According to PBEsol, CaYSeS (No. 160) has a volume of 22.4 Å³ per atom.
At the LDA level, Sr₃Nb₂O₈ (No. 166) shows a volume of 14.7 Å³ per atom.
At the PET-MAD-S 1.6+D3(BJ) (machine-learned potential) level, RbMg₃CdP₃ (No. 25) shows a volume of 23.9 Å³ per atom.
According to PBEsol, Fe₃GaSi₂ (No. 191) has a volume of 13.0 Å³ per atom.
According to MEAM (force field), iron platinum (FePt) (No. 12) has a volume of 13.4 Å³ per atom. Measurements on FePt (P4/mmm) find a volume of 13.80 Å³/atom (diffraction).
According to PBEsol, Tl3SeF (P21/m) has a volume of 27.0 Å³ per atom.
At the rVV10 level, TaHf2S4Se2 (Cm) shows a volume of 22.7 Å³ per atom.
According to PBEsol, MnPt₂Ni₉ (No. 164) has a volume of 11.4 Å³ per atom.